HSE06+D3 run on C₅H₃I₂N in Fmm2, ε_[100] = +1.5%, uniaxial finished: mean atomic volume = 17.3 Å³/atom; vs experiment: unstrained C5H3I2N (Fmm2): volume 16.30 Å³/atom (148 K, diffraction)